Computed values

Crystal & Symmetry & Case & Method & Remark & Result & lab value \\
\hline
AgSeF₅ & #9 & - & HSE06 & - & calculated largest spacing between adjacent energy levels near the Fermi level 5.229 eV; calculated highest occupied to lowest unoccupied eigenvalue gap 5.229 eV; polycrystalline shear modulus in the Voigt-Reuss-Hill approximation 3.59 GPa; modulus of elasticity (Hill average) 9.29 GPa; Poisson's ratio (Voigt–Reuss–Hill average) 0.292 & - \\
Sn₃GeSi₈ & #156 & - & HSE06 & - & calculated largest spacing between adjacent energy levels near the Fermi level 0.526 eV; calculated highest occupied to lowest unoccupied eigenvalue gap 0.526 eV & - \\
Cd₃S₂Te & #8 & neutral V_{S} (site 1 of 4), 36 atoms per supercell & HSE06 & - & calculated largest spacing between adjacent energy levels near the Fermi level 1.879 eV; calculated highest occupied to lowest unoccupied eigenvalue gap 1.879 eV & - \\
ordered PbSe₀.₅Te₀.₅ & #123 & - & HSE06 & - & calculated largest spacing between adjacent energy levels near the Fermi level 0.801 eV; calculated highest occupied to lowest unoccupied eigenvalue gap 0.801 eV & PbSe0.5Te0.5 (alloy, Fm-3m): band gap = 0.3 eV (300 K, optical gap) \\
ordered In₀.₂₅Ga₀.₅Al₀.₂₅Sb & #115 & neutral In_{Al}, 32 atoms per supercell & evGW0@r²SCAN & - & calculated largest spacing between adjacent energy levels near the Fermi level 0.800 eV; calculated highest occupied to lowest unoccupied eigenvalue gap 0.800 eV & - \\
KInTe₂ & #140 & neutral Te_{In}, 32 atoms per supercell & HSE12 & doubtful & calculated largest spacing between adjacent energy levels near the Fermi level 0.503 eV; calculated highest occupied to lowest unoccupied eigenvalue gap 0.503 eV & - \\
rhombohedral LaGaO3 & R-3c & Ag substituting for Ga, 1 in 8 & DD-RSH-CAM & doubtful & calculated largest spacing between adjacent energy levels near the Fermi level 3.658 eV & undoped LaGaO3 (Pnma): band gap = 4.4 eV \\
BaZrO3 & Imma & Pb substituting for Ba, 1 in 8 & HSE06 & - & calculated largest spacing between adjacent energy levels near the Fermi level 4.814 eV; calculated highest occupied to lowest unoccupied eigenvalue gap 4.814 eV & undoped BaZrO3 (perovskite, Pm-3m): band gap = 5.0 eV (powder, optical spectroscopy) \\
Na₂LiIrCl₆ & #146 & neutral V_{Cl} (site 1 of 2), 40 atoms per supercell & r2SCAN & - & calculated largest spacing between adjacent energy levels near the Fermi level 1.676 eV; calculated highest occupied to lowest unoccupied eigenvalue gap 1.676 eV & - \\
MoI₃ & #59 & Se_{I} (site 2 of 4), 1 of 24 replaced & HSE06 & - & calculated largest spacing between adjacent energy levels near the Fermi level 1.451 eV; calculated highest occupied to lowest unoccupied eigenvalue gap 1.451 eV; total magnetization of the cell 1 μB & - \\
ordered Sb₂S₀.₅Te₂.₅ & #6 & As_{Te} (site 2 of 5), 1 of 20 replaced & r2SCAN & - & calculated largest spacing between adjacent energy levels near the Fermi level 0.407 eV; calculated highest occupied to lowest unoccupied eigenvalue gap 0.000 eV & - \\
MnVP₂O₈F₂ & #2 & - & HSE06 & - & calculated largest spacing between adjacent energy levels near the Fermi level 2.517 eV; calculated highest occupied to lowest unoccupied eigenvalue gap 2.517 eV; maximum spin magnetic moment on a single atom 3.486 μB & - \\